Computed values

Compound  Space group  Case  experiment  Theory  Result
SrBe2N2  I4/mcm  -  volume 11.93 Å³/atom (diffraction)  PBE  volume 12.0 Å³/atom
MoTe3  Imm2  -  -  HSE06  calculated band gap 0.00 eV
NiSiS  Pca21  -  -  r2SCAN  net moment 0.00 μB/atom
ThMn4P2  P42/mnm  element: Mn  -  r²SCAN+rVV10, harmonic  lowest optical phonon at Γ (negative if imaginary) by r2SCAN 97 cm⁻¹; highest phonon at Γ without the LO shift by r2SCAN 342 cm⁻¹; lowest phonon among the waves that double the cell (negative if imaginary) by r2SCAN 65 cm⁻¹; most imaginary phonon (negative, or 0 if there is none) by r2SCAN 0 cm⁻¹; top of the phonon spectrum by r2SCAN 349 cm⁻¹; mean phonon frequency by r2SCAN 200 cm⁻¹
BaMgO2  P3121  -  -  r²SCAN+rVV10  volume 16.8 Å³/atom
KMg2AlSe4  I-42m  -  -  HSE06  calculated band gap 2.98 eV
LuMgPt2  Fm-3m  -  -  r2SCAN  bulk modulus 129 GPa
thiogallate-type cadmium aluminum selenide  -  -  band gap 3.08 eV (13 K, optical energy gap)  PBE  calculated least direct gap 2.00 eV
RbV2OSe2  P4/mmm  -  -  r²SCAN+rVV10  energy of formation -1.69 eV/atom
AgTe2Br  C2  -  -  r²SCAN+rVV10  energy of formation -0.18 eV/atom
SiAsH5  Cmc21  -  -  HSE06  calculated band gap 5.18 eV
CoMoCl5  Cmcm  -  -  r²SCAN+U  density 2.93 g/cm³; energy above competing phases 37 meV/atom
CsGeCl3 (cesium germanium chloride)  Cmc21  -  -  HSEsol  volume 34.0 Å³/atom
TlLuHgTe3  Cmcm  -  -  r²SCAN+rVV10  density 8.42 g/cm³; energy above competing phases 26 meV/atom; cohesive energy 3.33 eV/atom
CoF2 (cobalt(II) fluoride)  P-3m1  -  CoF2 (P42/mnm): volume 11.69 Å³/atom (diffraction)  r2SCAN  volume 11.5 Å³/atom
SrBiCuS3  P4/nmm  -  -  r2SCAN  net moment 0.00 μB/atom
BaCO3 (barium carbonate)  R3m  -  -  DD-r²SCANH with spin-orbit coupling  calculated band gap 8.57 eV
Cs3FeO4  Pba2  -  -  r²SCAN+U  volume 43.1 Å³/atom
MgFeO2  I41/a  -  -  r²SCAN+U  calculated band gap 2.02 eV
K2CuO3  Immm  -  -  r2SCAN  volume 16.4 Å³/atom
KLiAg2S2  P21/m  -  -  r²SCAN+rVV10  calculated band gap 1.33 eV
NiCN2  R-3m  -  -  r2SCAN  energy of formation 0.04 eV/atom
NaLiAg2S2  P-4m2  -  -  r²SCAN+rVV10  net moment 0.00 μB/atom
GaAlTe2  Pna21  -  -  r²SCAN+D4  calculated band gap 1.32 eV
K2CoVO4(OH)  P21  -  -  r²SCAN+U  calculated band gap 3.38 eV
Rh8Cu3Ga5  Pm-3m  -  -  r2SCAN  calculated band gap 0.00 eV
Na2CrAs2  I-42d  -  -  r2SCAN  net moment 0.40 μB/atom
Cr3O2(BO3)2  P-1  -  -  PBE  largest atomic moment 1.98 μB; magnetisation 0.00 T; lead of parallel spins over the best other order -48 meV per magnetic atom
BaSmPt  P4/nmm  -  -  r2SCAN  volume 32.2 Å³/atom
UO2Cl2  I4/mmm  -  UO2Cl2 (Pnma): volume 20.99 Å³/atom (diffraction)  r²SCAN+rVV10  volume 24.2 Å³/atom
DyPdSn2  Cmcm  -  -  PBE  density 9.12 g/cm³; energy above competing phases 29 meV/atom; states at Fermi level 0.35 per eV per atom
NaCdBr3  R-3  -  -  G0W0 with the Bethe-Salpeter equation (from r²SCAN)  energy of the lowest direct exciton by G0W0 and the Bethe-Salpeter equation 4.83 eV; calculated binding energy of the exciton that the optical gap counts 0.55 eV